We ran GGA-PBEsol on rhombohedral MoO₆W₃ in R3 and found that its E_f is -1.68 eV/atom. When Gd3Pd2Rh4In3 in Imm2 is calculated with r²SCAN, the mean atomic volume is 18.7 Å³/atom. When tetragonal Ag₂Ni₃Zn in P4/mmm is calculated with PET-OMat-S (machine-learned potential) (remark: without LO-TO splitting), the top zone-centre optical mode is 242 cm-1. When orthorhombic HgSe₃Te₂Zn₄ in Imm2 is calculated with DD-r²SCANH, the calculated band gap is 1.49 eV. We ran HSE on BaCu3Si in R3m and found that its mean atomic volume is 19.9 Å³/atom. We ran r²SCAN+rVV10 on tetragonal S₂Ti in P4₂/mnm and found that its mean atomic volume is 19.5 Å³/atom. Measurements on S2Ti (C2/m) find a volume of 39.12 Å³/atom (diffraction). We ran GGA-PBEsol on rhombohedral S₇SeSn₄ in R3m (at 1.5 GPa) and found that its lowest zone-center optical phonon frequency (negative if imaginary) is 53.54 cm-1, its direction-averaged lattice contribution to the thermal conductivity at 300 K is 6.017 W m-1 K-1, its 300 K lattice thermal conductivity (LTC) transverse to the c axis is 5.857 W m-1 K-1, its κph ∥ c at 300 K is 6.337 W m-1 K-1 and its directionally averaged lattice thermal conductivity at 300 K without isotope scattering is 6.119 W m-1 K-1. When tetragonal AlN₃Sc₂ in I4/mmm is calculated with PET-MAD-S 1.6+D3(BJ) (machine-learned potential), the mean atomic volume is 10.3 Å³/atom. When chalcopyrite AgInSe₂ in I4̄2d (-4.5% uniaxial strain along [110], other dimensions held) is calculated with r²SCAN, the strain energy per atom is 13.55 meV/atom and the uniaxial tensile stress (negative in compression) is -3.467 GPa. We ran rev-vdW-DF2 on tetragonal CN₂Nb₄ in I4̄m2 and found that its mean atomic volume is 12.3 Å³/atom. We ran DFT-LDA on KCu2NbS4 in Ama2 (remark: doubtful: it includes the strain energy of another functional's geometry) and found that its E_f is -0.90 eV/atom. When CsRb3H4Se4 in P1 (-3% uniaxial strain along [100], other dimensions held) is calculated with r²SCAN+D3(BJ)-ATM, the ⟨ε∞⟩ is 2.903 and the mean long-wavelength refractive index is 1.704. When rhombohedral B₂O₆PtSr in R3̄ (at 6 GPa) is calculated with r²SCAN (remark: without LO-TO splitting), the top zone-centre optical mode is 1309 cm-1. We ran GFN1-xTB (tight binding) on 4H-Cu in P63/mmc and found that its energy relative to fcc is 3.84 meV/atom. When LaFe2C2 in I4/mmm (+4.5% biaxial strain in the (001) plane) is calculated with HSE, the lowest zone-center optical phonon frequency (negative if imaginary) is 106.5 cm-1. When tetragonal HfO₃Sr (+4.5% biaxial strain in the (100) plane) is calculated with DFT-LDA, the ⟨ε∞⟩ is 4.416 and the mean long-wavelength refractive index is 2.101. When monoclinic CrNbO₆Sr₂ in C2/m (at 2 GPa) is calculated with WC (remark: not the ground state), the maximum local spin moment is 2.537 Bohr magnetons. When monoclinic AsBaH in P2₁/m is calculated with PBEsol0+SOC, the bulk modulus is 34 GPa. We ran GGA-PBEsol on orthorhombic CuIr₃ in Pmmm and found that its mean atomic volume is 13.5 Å³/atom. When rhombohedral CuGaSr₂ in R3m is calculated with DFT-LDA (remark: doubtful), the mean magnitude of the group velocity on the Fermi surface is 2.591 10⁵ m/s. When tetragonal BaCa₂OSb₂Sr in I4mm is calculated with PBEsol0, the lowest zone-center optical phonon frequency (negative if imaginary) is 66.92 cm-1. When orthorhombic MgN₂Si in Pna2₁ (-0.8% biaxial strain in the (001) plane) is calculated with PET-OMAD-S (machine-learned potential), the mean atomic volume is 10.6 Å³/atom. When orthorhombic HfIn₂Y₂ in Immm is calculated with SevenNet-l3i5 (machine-learned potential) (remark: doubtful: it relaxed to a cell whose proportions differ from the given one's by over 8%; without LO-TO splitting), the top zone-centre optical mode is 169 cm-1. We ran r²SCAN on InGaTe2 in P4/mmm (at 6 GPa) and found that its electron-phonon resistivity at 300 K is 17.6 micro-ohm cm.